Ag-Bi compound Ag3Bi2 in C2/m, #12 by HSE06 => volume 23.5 Å³ per atom
magnesium cadmium zinc selenide (MgCdZn4Se6) in P3m1, #156 by SevenNet-l3i5 (machine-learned potential) => energy of formation -0.78 eV per atom
ZrSe2 in P4/nmm, on the lattice of PuSe2 by HSE06 => density of states within about 0.2 eV of the Fermi level 0.352 states/eV per atom
Mg2NiLi in Fm-3m by HSE12s => density of states within about 0.2 eV of the Fermi level 0.384 states/eV per atom, mean Fermi velocity 8.547 10⁵ m/s, shear modulus (Hill average) 28.22 GPa, Young's modulus (Hill average) 72.15 GPa, elastic constant C11 79.60 GPa, elastic constant C12 41.67 GPa
Fe5Pt4Pd in Pmmm, at 12 GPa by GGA-PBEsol => volume 12.7 Å³ per atom
Cu2GeSb2 in I-42d, #122 by GGA-PBEsol => density of states within about 0.2 eV of the Fermi level 0.145 states/eV per atom
magnesium tin arsenide (MgSn2As2) in Cmc21, #36 by PET-MAD-S 1.6 (machine-learned potential) (remark: without LO-TO splitting) => top optical phonon 229 cm⁻¹
Ru6AgCu in C2/m by GGA-PBEsol => energy of formation 0.42 eV per atom
anatase TiO2 in I41/amd, -0.5% uniaxial strain along [100] by MACE-MPA-0 (machine-learned potential) => energy relative to the unstrained cell 0.155 meV/atom, uniaxial stress, positive in tension -0.835 GPa
Hg4Zn2S3Te3 in P3m1 by GGA-PBEsol (remark: doubtful) => volume 27.7 Å³ per atom
C4H7I2NS2 in Cc, #9, under 10 GPa pressure by HSE06+D3(BJ) => volume 10.6 Å³ per atom [measured: C4H7I2NS2 (Cc) at ambient pressure: volume 15.58 Å³/atom (293 K, diffraction)]
aluminum indium bromide (AlIn3Br12) in C2, #5, biaxially strained by +1.6% in the (100) plane by rev-vdW-DF2 => energy relative to the unstrained cell 2.141 meV/atom, mean in-plane stress, positive in tension 0.772 GPa